{"compound": "Sr2Nb2O7", "space_group": "No. 36", "method": "PBE0", "calculated smallest direct band-gap energy Eg,dir [eV]": 5.18, "measured": "band gap = 4.1 eV ((110) layered perovskite)"}
{"compound": "IrSb3", "space_group": "No. 204", "method": "r2SCAN+D3", "formation energy from the elements [eV atom⁻¹]": -0.4, "measured": "formation enthalpy = -182 kJ/mol (powder, high-temperature direct synthesis calorimetry)"}
{"compound": "full-Heusler Co2VGa", "method": "revPBE", "magnetization M [μ_B/atom]": 0.5, "measured": "saturation moment per atom = 0.48 μB"}
{"compound": "monoclinic ZrO2", "space_group": "P21/c", "method": "revPBE+D3", "isotropic modulus of rigidity [GPa]": 87.3, "orientation-averaged Young's modulus [GPa]": 220, "polycrystalline Poisson's ratio ν": 0.259, "elastic tensor component C11 [GPa]": 280, "elastic tensor component C12 [GPa]": 154, "elastic tensor component C13 [GPa]": 64.0, "measured": "shear modulus = 96 GPa (monoclinic, polycrystal, 298 K), Young's modulus = 240 GPa (monoclinic, ceramic), Poisson's ratio = 0.3 (monoclinic, ceramic)"}
{"compound": "Ca2N", "space_group": "No. 166", "method": "B3LYP", "isotropic modulus of rigidity [GPa]": 15.0, "orientation-averaged Young's modulus [GPa]": 39.4, "polycrystalline Poisson's ratio ν": 0.313, "elastic tensor component C11 [GPa]": 105, "elastic tensor component C12 [GPa]": 29.5, "elastic tensor component C13 [GPa]": 4.3}
{"compound": "barite-type PbSO4", "method": "HSE06", "calculated smallest direct band-gap energy Eg,dir [eV]": 5.86}
{"compound": "cementite (Fe3C)", "space_group": "Pnma", "method": "PBE", "formation energy from the elements [eV atom⁻¹]": 0.0, "measured": "formation enthalpy = 21 kJ/mol, or 0.0544 eV/atom (cementite)"}
{"compound": "rock-salt CaO", "system": "based on the r2SCAN crystal structure", "method": "HSE06 with spin-orbit coupling", "calculated band gap [eV]": 5.3, "measured": "band gap = 7.0 eV"}